PET-MAD-S 1.6 (machine-learned potential) gives R8 Si in R-3 an isotropic shear modulus μ (Hill approximation) of 64.12 GPa, a Hill Young's modulus EH of 152.3 GPa, a second-order elastic constant C11 of 181.3 GPa, a second-order elastic constant C12 of 39.51 GPa, a second-order elastic constant C13 of 38.58 GPa and a second-order elastic constant C33 of 140.7 GPa. As measured, Si (Fd-3m) has a shear modulus of 67 GPa (polycrystal, 298 K) and a Young's modulus of 161 GPa (polycrystal, polysilicon).
rVV10 gives Sn2SSe in Pmc21, no. 26 an isotropic shear modulus μ (Hill approximation) of 16.86 GPa, a Hill Young's modulus EH of 42.75 GPa and a polycrystalline Poisson's ratio ν (Hill average) of 0.268.
MACE-MPA-0 (machine-learned potential) predicts that Li4Au2AgAl in R-3m, no. 166 has an isotropic shear modulus μ (Hill approximation) of 15.82 GPa, a Hill Young's modulus EH of 43.17 GPa, a second-order elastic constant C11 of 102.5 GPa, a second-order elastic constant C12 of 38.95 GPa, a second-order elastic constant C13 of 20.29 GPa and a second-order elastic constant C33 of 112.5 GPa.
PBE+D3(BJ) predicts that Janus SnSSe has an isotropic shear modulus μ (Hill approximation) of 21.23 GPa, a Hill Young's modulus EH of 52.99 GPa, a second-order elastic constant C11 of 113.2 GPa, a second-order elastic constant C12 of 30.73 GPa and a second-order elastic constant C13 of 15.52 GPa.
PET-OMAD-S (machine-learned potential) gives Al4P2AsSb in Cm, no. 8 an isotropic shear modulus μ (Hill approximation) of 35.90 GPa, a Hill Young's modulus EH of 91.82 GPa, a polycrystalline Poisson's ratio ν (Hill average) of 0.279, a Vickers hardness HV from an empirical formula of 5.420 GPa, a polycrystalline longitudinal sound velocity of 5.943 km s⁻¹ and a transverse sound velocity vt of the polycrystalline aggregate of 3.290 km s⁻¹.
SevenNet-l3i5+D3(BJ) (machine-learned potential) gives Cu2ScAlO4 in P-3m1, no. 164 an isotropic shear modulus μ (Hill approximation) of 50.47 GPa, a Hill Young's modulus EH of 136.7 GPa, a second-order elastic constant C11 of 210.8 GPa, a second-order elastic constant C12 of 85.93 GPa, a second-order elastic constant C13 of 104.3 GPa and a second-order elastic constant C33 of 500.4 GPa.
PET-MAD-S 1.6 (machine-learned potential) gives BiScAlN3 in P3m1, no. 156 an isotropic shear modulus μ (Hill approximation) of 87.45 GPa, a Hill Young's modulus EH of 224.3 GPa, a second-order elastic constant C11 of 291.7 GPa, a second-order elastic constant C12 of 134.1 GPa, a second-order elastic constant C13 of 80.03 GPa and a second-order elastic constant C33 of 374.1 GPa.
MACE-MPA-0 (machine-learned potential) gives Pt in Fm-3m, no. 225 an isotropic shear modulus μ (Hill approximation) of 49.09 GPa, a Hill Young's modulus EH of 138.2 GPa, a second-order elastic constant C11 of 292.8 GPa, a second-order elastic constant C12 of 228.8 GPa, a second-order elastic constant C44 of 65.46 GPa and a polycrystalline Poisson's ratio ν (Hill average) of 0.408. In experiments on it, the shear modulus is 64 GPa (fcc), the Young's modulus is 170 GPa (fcc, 293 K), the C11 is 347 GPa (fcc), the C12 is 251 GPa (cubic, single crystal, 298 K), the C44 is 76 GPa (fcc) and the Poisson's ratio is 0.39 (298 K).
PBE+D3(BJ) gives CdS in F-43m (on the lattice of CdSe) an isotropic shear modulus μ (Hill approximation) of 18.12 GPa, a Hill Young's modulus EH of 45.38 GPa, a second-order elastic constant C11 of 45.59 GPa, a second-order elastic constant C12 of 23.01 GPa and a second-order elastic constant C44 of 24.88 GPa. In experiments on unstrained CdS (hexagonal, P63mc), the shear modulus is 15 GPa (293 K, polycrystal average from single-crystal data) and the Young's modulus is 42 GPa (293 K, polycrystal average from single-crystal data).
MACE-MPA-0 (machine-learned potential) predicts that α-Sn in Fd-3m has an isotropic shear modulus μ (Hill approximation) of 10.71 GPa, a Hill Young's modulus EH of 29.25 GPa, a second-order elastic constant C11 of 48.07 GPa, a second-order elastic constant C12 of 30.21 GPa, a second-order elastic constant C44 of 12.10 GPa and a polycrystalline Poisson's ratio ν (Hill average) of 0.365. Experimentally, it has a C11 of 69 GPa (cubic, single crystal), a C12 of 29.3 GPa (gray tin) and a C44 of 36.2 GPa (inelastic neutron scattering). Experimentally, Sn (I41/amd) has a shear modulus of 18.4 GPa (cast), a Young's modulus of 50 GPa (293 K, annealed) and a Poisson's ratio of 0.34 (298 K).
GFN1-xTB (tight binding) predicts that fcc Cu has an isotropic shear modulus μ (Hill approximation) of 19.03 GPa, a Hill Young's modulus EH of 52.45 GPa, a second-order elastic constant C11 of 87.65 GPa, a second-order elastic constant C12 of 64.14 GPa, a second-order elastic constant C44 of 26.27 GPa and a polycrystalline Poisson's ratio ν (Hill average) of 0.379. In experiments on it, the shear modulus is 46.4 GPa (polycrystal, 293 K, annealed electrolytic copper), the Young's modulus is 125 GPa (fcc, 298 K), the C11 is 170.2 GPa (single crystal), the C12 is 121.4 GPa (cubic, single crystal, 298 K), the C44 is 75.4 GPa (cubic, single crystal, 298 K) and the Poisson's ratio is 0.36 (>99.95% purity).
rigid-ion Morse (force field) predicts that MgZnO2 in R-3m, no. 166 has an isotropic shear modulus μ (Hill approximation) of 106.8 GPa, a Hill Young's modulus EH of 267.1 GPa and an E − E(Pmn21) of -95.07 meV atom⁻¹.
Stillinger-Weber (force field) gives Zn8S5Se3 in P3m1, no. 156 an isotropic shear modulus μ (Hill approximation) of 30.34 GPa, a Hill Young's modulus EH of 81.22 GPa, a second-order elastic constant C11 of 124.3 GPa, a second-order elastic constant C12 of 63.81 GPa, a second-order elastic constant C13 of 61.17 GPa and a second-order elastic constant C33 of 134.7 GPa.
MACE-MPA-0 (machine-learned potential) predicts that RuRh2Ni in P3m1 has an isotropic shear modulus μ (Hill approximation) of 120.3 GPa, a Hill Young's modulus EH of 312.7 GPa, a second-order elastic constant C11 of 465.9 GPa, a second-order elastic constant C12 of 197.2 GPa, a second-order elastic constant C13 of 155.6 GPa and a second-order elastic constant C33 of 404.6 GPa.
PET-OMat-S+D3(BJ) (machine-learned potential) predicts that In2TeSe in R3m, no. 160 has an isotropic shear modulus μ (Hill approximation) of 12.85 GPa, a Hill Young's modulus EH of 33.16 GPa, a second-order elastic constant C11 of 55.46 GPa, a second-order elastic constant C12 of 19.84 GPa, a second-order elastic constant C13 of 14.36 GPa and a second-order elastic constant C33 of 36.19 GPa.
SevenNet-0 (machine-learned potential) predicts that Ba3Sn2O7 in I4/mmm, no. 139 has an isotropic shear modulus μ (Hill approximation) of 56.71 GPa, a Hill Young's modulus EH of 144.4 GPa, a second-order elastic constant C11 of 192.0 GPa, a second-order elastic constant C12 of 57.54 GPa, a second-order elastic constant C13 of 66.96 GPa and a second-order elastic constant C33 of 188.0 GPa.